First-principles data

gallium selenide (GaSe2) [P1, #1] / r2SCAN+SOC / r2SCAN+SOC band gap: 1.42 eV
barium platinum arsenide (BaPt4As6) [C2/c, #15] / r2SCAN+SOC / r2SCAN+SOC band gap: 0.44 eV
Mg3PdO8B2 [C2/m, #12] / r2SCAN+SOC / r2SCAN+SOC band gap: 1.93 eV
MgCd2ZnO4 [Imma] / r2SCAN+SOC / r2SCAN+SOC band gap: 0.98 eV
RbNaCN2 [P2/c] / r2SCAN+SOC / r2SCAN+SOC band gap: 3.47 eV
niobium iodide (NbI5) [P-1, #2] / r2SCAN+SOC / r2SCAN+SOC band gap: 0.60 eV [expt.: NbI5 (phase not stated): band gap = 1.0 eV]
thallium cadmium bromide (Tl2CdBr8) [C2/m, #12] / r2SCAN+SOC / r2SCAN+SOC band gap: 1.49 eV
copper gold aluminum telluride (CuAuAl2Te4) [Pmn21, #31] / r2SCAN+SOC / r2SCAN+SOC band gap: 0.93 eV
barium zinc hafnium sulfide (Ba2ZnHfS5) [Cmc21, #36] / r2SCAN+SOC / r2SCAN+SOC band gap: 1.34 eV
C2H6N8O5 [P-1, #2] / r2SCAN+SOC / r2SCAN+SOC band gap: 3.83 eV
francium rubidium telluride (FrRbTe5) [Cm, #8] / r2SCAN+SOC / r2SCAN+SOC band gap: 0.56 eV
Ba2LiGeH [P21/m, #11] / r2SCAN+SOC / r2SCAN+SOC band gap: 0.49 eV
C16H8Cl2Cu2N4O2 [P-1, #2] / r2SCAN+SOC / r2SCAN+SOC band gap: 0.25 eV
K2NaPaTe4 [P2/m] / r2SCAN+SOC / r2SCAN+SOC band gap: 0.69 eV
potassium sodium molybdenum oxide (KNaMoO4) [P21/m, #11] / r2SCAN+SOC / r2SCAN+SOC band gap: 4.92 eV
magnesium tin telluride (MgSn2Te3) [Fddd, #70] / r2SCAN+SOC / r2SCAN+SOC band gap: 0.52 eV
titanium fluoride (TiF4) [I4/mmm, #139] / r2SCAN+SOC / r2SCAN+SOC band gap: 3.43 eV
4H-Ge [P63/mmc] / r2SCAN+SOC / r2SCAN+SOC band gap: 0.17 eV
Cs2TlSbBr6 [P21/c] / r2SCAN+SOC / r2SCAN+SOC band gap: 1.20 eV
C6ON4 [P21/c, #14] / r2SCAN+SOC / r2SCAN+SOC band gap: 4.75 eV
chromium silicide (CrSi2) [Fddd, #70] / r2SCAN+SOC / r2SCAN+SOC band gap: 0.12 eV [expt.: CrSi2 (C40, P6222): band gap = 0.35 eV (thermal gap, resistivity and Hall effect)]
silver arsenide (Ag3As11) [Cm, #8] / r2SCAN+SOC / r2SCAN+SOC band gap: 0.47 eV
C12H18BaN8O10 [C2, #5] / r2SCAN+SOC / r2SCAN+SOC band gap: 3.23 eV
barium gallium nitride (Ba3Ga3N5) [C2/c, #15] / r2SCAN+SOC / r2SCAN+SOC band gap: 1.93 eV
K10Se4S [I4/m] / r2SCAN+SOC / r2SCAN+SOC band gap: 2.54 eV
RaCO3 [Pnma, #62] / r2SCAN+SOC / r2SCAN+SOC band gap: 5.02 eV
AgBr5 [P21/m] / r2SCAN+SOC / r2SCAN+SOC band gap: 1.60 eV
C9H11NO5S [P21] / r2SCAN+SOC / r2SCAN+SOC band gap: 4.60 eV
Hg3AsSe4I [P63mc, #186] / r2SCAN+SOC / r2SCAN+SOC band gap: 1.46 eV [expt.: optical gap = 2.13 eV (taken as an indirect gap, at an unstated temperature, from a Tauc plot of absorption, on a single crystal)]
rubidium sodium magnesium telluride (RbNaMgTe2) [I-4m2, #119] / r2SCAN+SOC / r2SCAN+SOC band gap: 2.33 eV
C10H5ClO3 [P-1, #2] / r2SCAN+SOC / r2SCAN+SOC band gap: 2.70 eV
C4H6N3NaO6 [P21/c, #14] / r2SCAN+SOC / r2SCAN+SOC band gap: 4.17 eV